Computed values

1. parascandolaite (KMgF3): optB88-vdW second-order elastic constant C33 139 GPa, second-order elastic constant C44 47.8 GPa, second-order elastic constant C66 47.8 GPa [expt.: C44 = 49.83 GPa]
2. perovskite RbCoF3: DFT-LDA volume per atom 12.8 Å³ per atom
3. zircon-type EuVO4: r2SCAN+D3 volume per atom 13.8 Å³ per atom
4. eulytine-type Bi4Ge3O12: r2SCAN meta-GGA clamped-ion dielectric permittivity ε(∞) 4.20 [expt.: electronic permittivity = 4.33 (at room temperature, by infrared reflectivity, on a single crystal)]
5. RbPb2Br5 (#140): HSE06 hybrid DFT calculated E_g 3.90 eV [expt.: optical gap = 3.47 eV (polarized optical absorption edge)]
6. chalcopyrite CdSnAs2 (I-42d): r2SCAN meta-GGA bulk elastic modulus 55 GPa
7. CuB2O4 (I-42d): BLYP clamped-ion dielectric permittivity ε(∞) 5.07
8. rock-salt SnTe (Fm-3m): DFT (PBEsol) length of lattice vector a 6.287 Å [expt.: a = 6.327 Å (β, cubic)]
9. In6S7 (#11): revPBE volume per atom 25.1 Å³ per atom [expt.: volume = 22.86 Å³/atom (diffraction)]
10. Re3B (Cmcm): HSEsol heat of formation -0.27 eV/atom
11. CaMg2Bi2 (P-3m1): HSE06 hybrid DFT length of lattice vector a 4.757 Å, lattice parameter c 7.694 Å [expt.: a = 4.73, c = 7.68 Å (diffraction)]
12. KAg2SbS4 (I-42m), on the r2SCAN+rVV10 structure: PBE0 calculated minimum direct band gap 2.78 eV
13. rock-salt SrTe (Fm-3m): HSEsol length of lattice vector a 6.624 Å [expt.: a = 6.65 Å (rock salt)]
14. pyrochlore Y2Ti2O7: r2SCAN+D4 (remark: the highest polar mode's) long-wavelength transverse optical (TO) phonon frequency 548 1/cm
15. chalcopyrite AgGaS2 (#122): r2SCAN+D4 frequency of the highest optical mode at Γ with LO–TO splitting 396 1/cm
16. ferruccite (NaBF4) (Cmcm): r2SCAN+rVV10 heat of formation -3.21 eV/atom [expt.: formation enthalpy = -1843.5 kJ/mol (298 K)]